Calculated properties

At the LDA level, Ru4NbTi3 (Pmmm) shows a formation energy from the elements of -0.59 eV per atom.

According to HSE06, Al3As2Sb (Imm2) (+4.5% biaxial strain in the (010) plane) has a theoretical bandgap energy of 1.49 eV.

At the SevenNet-l3i5 (machine-learned potential) level, InSc2BN4 (Pm) (remark: without LO-TO splitting) shows a highest phonon wavenumber at q = 0 (without LO–TO splitting) of 1048 cm⁻¹.

At the LDA level, HgCdSn2Se4 (C2/m) (remark: doubtful: it includes the strain energy of another functional's geometry) shows a formation energy from the elements of -0.33 eV per atom.

At the r2SCAN level, MgCu2GeSe4 (I-42m) (+1.5% uniaxial strain along [001]) shows an atomic volume of 22.7 A^3/atom.

At the EAM (force field) level, W5AlTa4 (P4/mmm) (+1% biaxial strain in the (001) plane) shows a lowest optical phonon frequency at Γ (imaginary shown as negative) of 47.34 cm⁻¹.

According to GFN1-xTB (tight binding), SC16 gallium(III) arsenide (Pa-3) (+2% uniaxial strain along [001]) (remark: without LO-TO splitting) has a highest phonon wavenumber at q = 0 (without LO–TO splitting) of 228 cm⁻¹. When unstrained GaAs (F-43m) is measured, the highest zone-centre phonon is 268.2 cm⁻¹ (far-infrared ellipsometry).

At the PET-OMat-S (machine-learned potential) level, ordered Ta1.5Nb0.5WRu (Pmm2) shows a modulus of rigidity (Hill average) of 99.19 GPa, a Hill-averaged Young's modulus of 261.6 GPa, a Poisson's ratio (Voigt–Reuss–Hill average) of 0.319, a polycrystalline longitudinal elastic wave velocity vl of 4.967 km s⁻¹, a vt (polycrystal) of 2.562 km s⁻¹ and a ΘD (elastic) of 335.1 K.

At the PBEsol level, CdAgPO4 (I-4) shows a bulk elastic modulus of 65 GPa.

At the HSE12s level, MoVS2Se2 (P3m1) (at 2 GPa) shows a theoretical bandgap energy of 0.00 eV.

According to r2SCAN, Al2NP (Pmc21) (-3% biaxial strain in the (010) plane) has a theoretical lowest direct band-gap energy E_dir of 0.950 eV.

According to PBEsol, CuAuS (Cmcm) has a DOS near EF (about ±0.2 eV) of 0.079 states/eV per atom, a modulus of rigidity (Hill average) of 21.48 GPa, a Hill-averaged Young's modulus of 58.41 GPa, a Poisson's ratio (Voigt–Reuss–Hill average) of 0.360, a polycrystalline longitudinal elastic wave velocity vl of 3.290 km s⁻¹ and a vt (polycrystal) of 1.539 km s⁻¹.

According to WC, InAg2Hf (Fm-3m) (remark: doubtful: it includes the strain energy of another functional's geometry) has a formation energy from the elements of -0.08 eV per atom.

According to HSE06, rutile stannic oxide (P42/mnm) (+2% biaxial strain in the (100) plane) has a theoretical bandgap energy of 2.68 eV. As measured, unstrained SnO2 (rutile, P42/mnm) has a band gap of 3.6 eV (direct, low temperature).

At the r2SCAN-L level, ordered Ba0.5Sr0.5AgTeF (P4mm) shows an electron effective mass m* of 0.28 m₀.

According to HSE06, RhCsFrF5 (Pmmm) has a theoretical bandgap energy of 2.57 eV.